Computed values

Formula	Space group	Case	Theory	Remark	Result	expt.
AlB₃P₄	Imm2	-	PBE+D3(BJ)	-	atomic volume 16.8 Å3/atom	-
HfSiC₂	R3m	-3% (0001) biaxial strain	PBEsol	doubtful	ΔE vs. the undeformed cell 27.42 meV/atom	-
PbTiCSn	P3m1	at 4 gigapascals	rev-vdW-DF2	-	atomic volume 20.3 Å3/atom	-
GeZrO₃	P4mm	-	MACE-MPA-0 (machine-learned potential)	-	ΔE_f -2.37 eV per atom	-
Au₅Cl₃Br₂	Immm	-	PBEsol	-	ΔE_f 0.14 eV per atom	-
GaP	R3̄m	-	RPBE+D3	-	ΔE_f -0.33 eV per atom	GaP (F-43m): formation enthalpy = -103 kJ/mol (from red phosphorus, at 298 K, by solution calorimetry in liquid tin)
Ru₃Mo₅	C2/m	-	PET-MAD-S 1.6 (machine-learned potential)	-	ΔE_f 0.12 eV per atom	-
Ni2Si	Fm-3m	-	PBE	doubtful: the cell's symmetry or starting geometry may have kept it from a lower structure	lattice constant a 5.320 Å	-
NiCd4	I4/mmm	-	PET-OMat-S (machine-learned potential)	doubtful: the cell is unstable against strain in DFT	single-crystal elastic constant C11 65.44 GPa; single-crystal elastic constant C12 48.77 GPa; single-crystal elastic constant C13 33.79 GPa; single-crystal elastic constant C33 96.61 GPa; single-crystal elastic constant C44 -13.20 GPa	-
Nb₄TaVC₂N₄	Cm	-	r²SCAN	-	atomic volume 10.7 Å3/atom	-
NbMoCN	C2	-2% (001) biaxial strain	SevenNet-0 (machine-learned potential)	-	ΔE vs. the undeformed cell 12.01 meV/atom; average in-plane stress (tensile positive) -8.962 GPa	-
InCu₂GaO₄	P3̄m1	-	MACE-MPA-0 (machine-learned potential)	-	lowest Γ-point phonon frequency excluding acoustic modes (imaginary reported as negative) 44.72 cm-1	-
RuCo	R3̄m	-	PBE	not the ground state	density of electronic states g(E) within roughly 0.2 eV on either side of the Fermi level 1.291 states/eV per atom; average Fermi velocity 4.280 10⁵ m/s; spin polarisation in the vicinity of the Fermi level -18.85 %; highest spin moment of any atom 1.075 μ_B	-
Al5PAs2Sb2	Cm	-1.2% uniaxial strain along [001]	PBE	-	directionally averaged hole effective mass (harmonic mean) 0.336 m₀; ΔE vs. the undeformed cell 1.279 meV/atom; uniaxial stress (+ tensile, − compressive) -1.339 GPa	-
CdHgTe₂	P3m1	uniaxially strained by -1% along [112̄0]	r²SCAN	without LO-TO splitting	maximum zone-center phonon frequency (no LO-TO splitting) 141 cm-1	-
Hf₂ZrSe₄Te₂	C2/m	-	SCAN	-	theoretical energy gap 0.00 eV	-